First-principles data

We ran r2SCAN on Rb3Tl2O4 [C2/c] and found that its Drude plasma energy ħΩ_p is 1.94 eV, its root-mean-square Fermi velocity is 4.17 ×10⁵ m/s, its ρλ is 55.3 ×10⁻¹⁶ Ω m², its smallest intraband plasma frequency is 0.66 eV, its highest plasma frequency ω<sub>p</sub> in any direction is 2.42 eV and its resistivity–mean free path product along the best axis is 36.3 ×10⁻¹⁶ Ω m². We ran r2SCAN on hexagonal Hf<sub>3</sub>Al [P6<sub>3</sub>/mmc, no. 194] and found that its Drude plasma energy ħΩ_p is 2.22 eV, its root-mean-square Fermi velocity is 2.71 ×10⁵ m/s, its ρλ is 30.6 ×10⁻¹⁶ Ω m², its smallest intraband plasma frequency is 1.82 eV, its highest plasma frequency ω<sub>p</sub> in any direction is 2.85 eV and its resistivity–mean free path product along the best axis is 19.7 ×10⁻¹⁶ Ω m². When Zr4WZn3 [P4/mmm] is calculated with r2SCAN, the Drude plasma energy ħΩ_p is 3.36 eV, the root-mean-square Fermi velocity is 3.70 ×10⁵ m/s, the ρλ is 16.9 ×10⁻¹⁶ Ω m², the smallest intraband plasma frequency is 2.37 eV, the highest plasma frequency ω<sub>p</sub> in any direction is 3.75 eV and the resistivity–mean free path product along the best axis is 14.0 ×10⁻¹⁶ Ω m². When δ-yttrium dihydride is calculated with r2SCAN, the Drude plasma energy ħΩ_p is 4.74 eV, the root-mean-square Fermi velocity is 6.85 ×10⁵ m/s and the ρλ is 15.1 ×10⁻¹⁶ Ω m². As measured, YH2 (Fm-3m) has a plasma energy of 4.45 eV (film, ellipsometry). When tetragonal Ca<sub>2</sub>AuZn<sub>4</sub>Ge<sub>3</sub> [P-4m2, no. 115] is calculated with r2SCAN, the Drude plasma energy ħΩ_p is 4.55 eV, the root-mean-square Fermi velocity is 8.04 ×10⁵ m/s, the ρλ is 20.6 ×10⁻¹⁶ Ω m², the smallest intraband plasma frequency is 2.61 eV, the highest plasma frequency ω<sub>p</sub> in any direction is 5.26 eV and the resistivity–mean free path product along the best axis is 15.8 ×10⁻¹⁶ Ω m². When tetragonal HfVSi [I4/mmm, no. 139] is calculated with r2SCAN, the Drude plasma energy ħΩ_p is 3.57 eV, the root-mean-square Fermi velocity is 4.37 ×10⁵ m/s, the ρλ is 17.7 ×10⁻¹⁶ Ω m², the smallest intraband plasma frequency is 2.73 eV, the highest plasma frequency ω<sub>p</sub> in any direction is 3.92 eV and the resistivity–mean free path product along the best axis is 15.0 ×10⁻¹⁶ Ω m². We ran r2SCAN on rhombohedral Sc<sub>8</sub>Ge<sub>3</sub>AsTe<sub>4</sub> [R-3m, no. 166] and found that its Drude plasma energy ħΩ_p is 2.69 eV, its root-mean-square Fermi velocity is 5.66 ×10⁵ m/s, its ρλ is 38.9 ×10⁻¹⁶ Ω m², its smallest intraband plasma frequency is 2.45 eV, its highest plasma frequency ω<sub>p</sub> in any direction is 2.81 eV and its resistivity–mean free path product along the best axis is 36.4 ×10⁻¹⁶ Ω m². When HfIn2 [Cmmm] is calculated with r2SCAN, the Drude plasma energy ħΩ_p is 3.88 eV, the root-mean-square Fermi velocity is 6.32 ×10⁵ m/s, the ρλ is 21.7 ×10⁻¹⁶ Ω m², the smallest intraband plasma frequency is 3.17 eV, the highest plasma frequency ω<sub>p</sub> in any direction is 4.20 eV and the resistivity–mean free path product along the best axis is 17.9 ×10⁻¹⁶ Ω m². We ran r2SCAN on Ba3BiRu2O9 [P-3m1] and found that its Drude plasma energy ħΩ_p is 1.62 eV, its root-mean-square Fermi velocity is 2.77 ×10⁵ m/s, its ρλ is 52.0 ×10⁻¹⁶ Ω m², its smallest intraband plasma frequency is 0.04 eV, its highest plasma frequency ω<sub>p</sub> in any direction is 1.99 eV and its resistivity–mean free path product along the best axis is 34.6 ×10⁻¹⁶ Ω m². When orthorhombic Cu<sub>2</sub>Au<sub>6</sub>Al [Fmmm, no. 69] is calculated with r2SCAN, the Drude plasma energy ħΩ_p is 7.33 eV, the root-mean-square Fermi velocity is 10.7 ×10⁵ m/s, the ρλ is 10.1 ×10⁻¹⁶ Ω m², the smallest intraband plasma frequency is 6.82 eV, the highest plasma frequency ω<sub>p</sub> in any direction is 7.74 eV and the resistivity–mean free path product along the best axis is 9.14 ×10⁻¹⁶ Ω m². When rhombohedral YPd<sub>4</sub>Ga<sub>2</sub>Al [R-3m, no. 166] is calculated with r2SCAN, the Drude plasma energy ħΩ_p is 5.78 eV, the root-mean-square Fermi velocity is 7.50 ×10⁵ m/s, the ρλ is 11.7 ×10⁻¹⁶ Ω m², the smallest intraband plasma frequency is 4.80 eV, the highest plasma frequency ω<sub>p</sub> in any direction is 6.22 eV and the resistivity–mean free path product along the best axis is 9.99 ×10⁻¹⁶ Ω m². When triclinic Ti<sub>2</sub>Nb<sub>6</sub>Mo [P-1, no. 2] is calculated with r2SCAN, the Drude plasma energy ħΩ_p is 4.85 eV, the root-mean-square Fermi velocity is 3.62 ×10⁵ m/s, the ρλ is 8.54 ×10⁻¹⁶ Ω m², the smallest intraband plasma frequency is 4.55 eV, the highest plasma frequency ω<sub>p</sub> in any direction is 5.10 eV and the resistivity–mean free path product along the best axis is 7.79 ×10⁻¹⁶ Ω m². When tetragonal TbMn<sub>2</sub>Ge<sub>2</sub> [I4/mmm, no. 139] is calculated with r2SCAN, the Drude plasma energy ħΩ_p is 1.74 eV, the root-mean-square Fermi velocity is 1.96 ×10⁵ m/s, the ρλ is 36.8 ×10⁻¹⁶ Ω m², the smallest intraband plasma frequency is 1.59 eV, the highest plasma frequency ω<sub>p</sub> in any direction is 2.00 eV and the resistivity–mean free path product along the best axis is 33.9 ×10⁻¹⁶ Ω m². When monoclinic Y<sub>2</sub>MgCo<sub>2</sub> [C2/c, no. 15] is calculated with r2SCAN, the Drude plasma energy ħΩ_p is 1.59 eV, the root-mean-square Fermi velocity is 2.41 ×10⁵ m/s, the ρλ is 51.7 ×10⁻¹⁶ Ω m², the smallest intraband plasma frequency is 1.26 eV, the highest plasma frequency ω<sub>p</sub> in any direction is 1.76 eV and the resistivity–mean free path product along the best axis is 41.0 ×10⁻¹⁶ Ω m². We ran r2SCAN on YbIrSb [Pnma] and found that its Drude plasma energy ħΩ_p is 2.98 eV, its root-mean-square Fermi velocity is 2.16 ×10⁵ m/s, its ρλ is 16.9 ×10⁻¹⁶ Ω m², its smallest intraband plasma frequency is 2.55 eV, its highest plasma frequency ω<sub>p</sub> in any direction is 3.52 eV and its resistivity–mean free path product along the best axis is 12.6 ×10⁻¹⁶ Ω m². We ran r2SCAN on orthorhombic Mg<sub>3</sub>RuGa<sub>2</sub> [Immm, no. 71] and found that its Drude plasma energy ħΩ_p is 4.81 eV, its root-mean-square Fermi velocity is 6.65 ×10⁵ m/s, its ρλ is 15.4 ×10⁻¹⁶ Ω m², its smallest intraband plasma frequency is 3.75 eV, its highest plasma frequency ω<sub>p</sub> in any direction is 6.02 eV and its resistivity–mean free path product along the best axis is 10.5 ×10⁻¹⁶ Ω m². We ran r2SCAN+rVV10 on tetragonal BaZnBiAs [I4/mmm, no. 139] and found that its Drude plasma energy ħΩ_p is 3.85 eV, its root-mean-square Fermi velocity is 11.3 ×10⁵ m/s, its ρλ is 45.7 ×10⁻¹⁶ Ω m², its smallest intraband plasma frequency is 1.11 eV, its highest plasma frequency ω<sub>p</sub> in any direction is 4.65 eV and its resistivity–mean free path product along the best axis is 33.9 ×10⁻¹⁶ Ω m². When orthorhombic Ca<sub>3</sub>InBi<sub>2</sub>N [Immm, no. 71] is calculated with r2SCAN+rVV10, the Drude plasma energy ħΩ_p is 1.51 eV, the root-mean-square Fermi velocity is 4.78 ×10⁵ m/s, the ρλ is 109 ×10⁻¹⁶ Ω m², the smallest intraband plasma frequency is 1.24 eV, the highest plasma frequency ω<sub>p</sub> in any direction is 1.71 eV and the resistivity–mean free path product along the best axis is 87.5 ×10⁻¹⁶ Ω m². When tetragonal SrCu<sub>4</sub>Ga<sub>2</sub> [I4/mcm, no. 140] is calculated with r2SCAN, the Drude plasma energy ħΩ_p is 4.92 eV, the root-mean-square Fermi velocity is 6.14 ×10⁵ m/s, the ρλ is 13.2 ×10⁻¹⁶ Ω m², the smallest intraband plasma frequency is 4.39 eV, the highest plasma frequency ω<sub>p</sub> in any direction is 5.85 eV and the resistivity–mean free path product along the best axis is 9.14 ×10⁻¹⁶ Ω m². When monoclinic Y<sub>4</sub>RuRh [C2/c, no. 15] is calculated with r2SCAN, the Drude plasma energy ħΩ_p is 2.07 eV, the root-mean-square Fermi velocity is 2.72 ×10⁵ m/s, the ρλ is 34.1 ×10⁻¹⁶ Ω m², the smallest intraband plasma frequency is 1.54 eV, the highest plasma frequency ω<sub>p</sub> in any direction is 2.38 eV and the resistivity–mean free path product along the best axis is 25.9 ×10⁻¹⁶ Ω m². We ran r2SCAN on tetragonal MgNiPt<sub>2</sub> [I4/mmm, no. 139] and found that its Drude plasma energy ħΩ_p is 5.68 eV, its root-mean-square Fermi velocity is 5.37 ×10⁵ m/s, its ρλ is 10.6 ×10⁻¹⁶ Ω m², its smallest intraband plasma frequency is 5.37 eV, its highest plasma frequency ω<sub>p</sub> in any direction is 5.83 eV and its resistivity–mean free path product along the best axis is 9.70 ×10⁻¹⁶ Ω m². We ran r2SCAN on tetragonal MgAg<sub>2</sub>Bi [P4/mmm, no. 123] and found that its Drude plasma energy ħΩ_p is 5.30 eV, its root-mean-square Fermi velocity is 10.7 ×10⁵ m/s, its ρλ is 19.4 ×10⁻¹⁶ Ω m², its smallest intraband plasma frequency is 4.06 eV, its highest plasma frequency ω<sub>p</sub> in any direction is 5.82 eV and its resistivity–mean free path product along the best axis is 16.5 ×10⁻¹⁶ Ω m². We ran r2SCAN on Pt5Ag2ZnB2 [P4/mbm] and found that its Drude plasma energy ħΩ_p is 4.39 eV, its root-mean-square Fermi velocity is 6.11 ×10⁵ m/s, its ρλ is 16.8 ×10⁻¹⁶ Ω m², its smallest intraband plasma frequency is 3.81 eV, its highest plasma frequency ω<sub>p</sub> in any direction is 5.36 eV and its resistivity–mean free path product along the best axis is 11.1 ×10⁻¹⁶ Ω m². We ran r2SCAN on tetragonal La<sub>4</sub>YAu<sub>5</sub> [P4/mmm, no. 123] and found that its Drude plasma energy ħΩ_p is 4.62 eV, its root-mean-square Fermi velocity is 5.51 ×10⁵ m/s, its ρλ is 13.6 ×10⁻¹⁶ Ω m², its smallest intraband plasma frequency is 3.46 eV, its highest plasma frequency ω<sub>p</sub> in any direction is 5.10 eV and its resistivity–mean free path product along the best axis is 11.5 ×10⁻¹⁶ Ω m². We ran r2SCAN on tetragonal Ta<sub>2</sub>MnRh<sub>9</sub> [P4/mmm, no. 123] and found that its Drude plasma energy ħΩ_p is 4.96 eV, its root-mean-square Fermi velocity is 4.33 ×10⁵ m/s, its ρλ is 9.57 ×10⁻¹⁶ Ω m², its smallest intraband plasma frequency is 4.31 eV, its highest plasma frequency ω<sub>p</sub> in any direction is 5.26 eV and its resistivity–mean free path product along the best axis is 8.48 ×10⁻¹⁶ Ω m². When cubic GaCr<sub>4</sub>S<sub>8</sub> [F-43m, no. 216] is calculated with r2SCAN, the Drude plasma energy ħΩ_p is 0.77 eV, the root-mean-square Fermi velocity is 0.70 ×10⁵ m/s, the ρλ is 60.7 ×10⁻¹⁶ Ω m² and the spin polarization of the current is 100 %. When tetragonal La<sub>3</sub>BiO<sub>2</sub> [I4/mmm, no. 139] is calculated with r2SCAN, the Drude plasma energy ħΩ_p is 3.48 eV, the root-mean-square Fermi velocity is 4.20 ×10⁵ m/s, the ρλ is 18.1 ×10⁻¹⁶ Ω m², the smallest intraband plasma frequency is 2.28 eV, the highest plasma frequency ω<sub>p</sub> in any direction is 3.94 eV and the resistivity–mean free path product along the best axis is 14.6 ×10⁻¹⁶ Ω m². We ran r2SCAN on cubic Rh<sub>7</sub>Te [Fm-3m, no. 225] and found that its Drude plasma energy ħΩ_p is 5.82 eV, its root-mean-square Fermi velocity is 4.50 ×10⁵ m/s and its ρλ is 6.87 ×10⁻¹⁶ Ω m². We ran r2SCAN on rhombohedral Sc<sub>3</sub>Co<sub>7</sub>B<sub>2</sub> [R-3m, no. 166] and found that its Drude plasma energy ħΩ_p is 1.66 eV, its root-mean-square Fermi velocity is 1.68 ×10⁵ m/s, its ρλ is 33.4 ×10⁻¹⁶ Ω m², its smallest intraband plasma frequency is 1.58 eV, its highest plasma frequency ω<sub>p</sub> in any direction is 1.80 eV and its resistivity–mean free path product along the best axis is 30.7 ×10⁻¹⁶ Ω m². When rhombohedral Ba<sub>3</sub>Pd<sub>7</sub>Cu<sub>2</sub> [R-3m, no. 166] is calculated with r2SCAN, the Drude plasma energy ħΩ_p is 1.77 eV, the root-mean-square Fermi velocity is 3.66 ×10⁵ m/s, the ρλ is 62.0 ×10⁻¹⁶ Ω m², the smallest intraband plasma frequency is 1.53 eV, the highest plasma frequency ω<sub>p</sub> in any direction is 1.88 eV and the resistivity–mean free path product along the best axis is 57.8 ×10⁻¹⁶ Ω m². We ran r2SCAN on tetragonal ordered CaGa<sub>0.8</sub>Al<sub>0.2</sub> [P4/mmm, no. 123] and found that its Drude plasma energy ħΩ_p is 6.20 eV, its root-mean-square Fermi velocity is 9.17 ×10⁵ m/s, its ρλ is 12.0 ×10⁻¹⁶ Ω m², its smallest intraband plasma frequency is 5.98 eV, its highest plasma frequency ω<sub>p</sub> in any direction is 6.31 eV and its resistivity–mean free path product along the best axis is 11.6 ×10⁻¹⁶ Ω m². When monoclinic Ca<sub>2</sub>Y<sub>3</sub>Se<sub>6</sub> [C2/m, no. 12] is calculated with r2SCAN+rVV10, the Drude plasma energy ħΩ_p is 2.75 eV, the root-mean-square Fermi velocity is 5.64 ×10⁵ m/s, the ρλ is 37.4 ×10⁻¹⁶ Ω m², the smallest intraband plasma frequency is 2.45 eV, the highest plasma frequency ω<sub>p</sub> in any direction is 2.92 eV and the resistivity–mean free path product along the best axis is 33.3 ×10⁻¹⁶ Ω m².